DFT results

According to PBE, a FeNiB2(010) slab (space group Amm2) (thickness t = 5.8 Å) has a magnetization M of 0.4 μ_B/atom. At the PBEsol level, Ga5P2As3 (space group R3m) shows a calculated band gap of 0.8 eV. When GaAs0.6P0.4 (alloy, F-43m) is measured, the band gap is 1.91 eV (300 K). According to PBEsol, a neutral O interstitial in hexagonal WC (space group P-6m2) (36-atom cell, C-rich) has a ΔE_f of 3.3 eV. At the r²SCAN level, a sheet of MoSe2 shows a calculated band gap of 1.6 eV. At the MS2 level, neutral lithium at an interstitial site in calcite (CaCO3) (40-atom supercell) shows a calculated largest gap near E_F of 2.637 eV and a calculated E_LUMO − E_HOMO of 1.934 eV. At the PBE+D3(BJ) level, NbMoS2Se2 (space group P3m1) (-0.8% biaxial strain in the (0001) plane) shows a density of states within about 0.4 eV of the Fermi energy of 0.391 states/eV per atom. According to MS2, a (001) film of Mo (about 8 Å thick) has a density of states within about 0.2 eV of the Fermi energy of 1.365 states/eV per atom. According to PW91, an InAl2N3(110) slab (space group Cmc21) (thickness t = 14.7 Å) has a calculated band gap of 1.8 eV. At the PBE level, W2HfTiO8 (space group Cmm2) shows a formation energy from the elements of -2.5 eV atom⁻¹. According to LDA, a sheet of 1T-HfSe2 (space group P-3m1) (2 layers) has an IP of 5.5 eV. At the MS2 level, beta-GaSe shows a calculated band gap of 1.3 eV. When GaSe (P63/mmc) is measured, the band gap is 2.0 eV. According to PBEsol, a neutral O vacancy (site 2 of 3) in Li5SbO5 (space group C2/m) (33-atom cell) has a calculated largest gap near E_F of 1.264 eV and a calculated E_LUMO − E_HOMO of 1.264 eV. According to HSE06@PBE, a sheet of GeBi2Te4 (under +3% of biaxial strain in its plane) (remark: doubtful: the step to a band edge, which was taken from another method's bands, may not hold here) has a calculated largest gap near E_F of 0.428 eV and a calculated E_LUMO − E_HOMO of 0.428 eV. According to HSE06, Ba2HfZrO6 (space group P4/mmm) has a calculated largest gap near E_F of 4.829 eV and a calculated E_LUMO − E_HOMO of 4.829 eV. At the r²SCAN level, a B4 MgSe(11-20) slab (thickness t = 8.4 Å) shows a CBM depth below vacuum of 3.1 eV. At the RPBE level, sulfur on the phosphorus site in MgCdPI (space group P3m1) (at a (0001) biaxial strain of -1% (ordered structure's axes), site fraction 1/9) (remark: doubtful: it includes the strain energy of another functional's geometry) shows a substitution energy of -0.2 eV.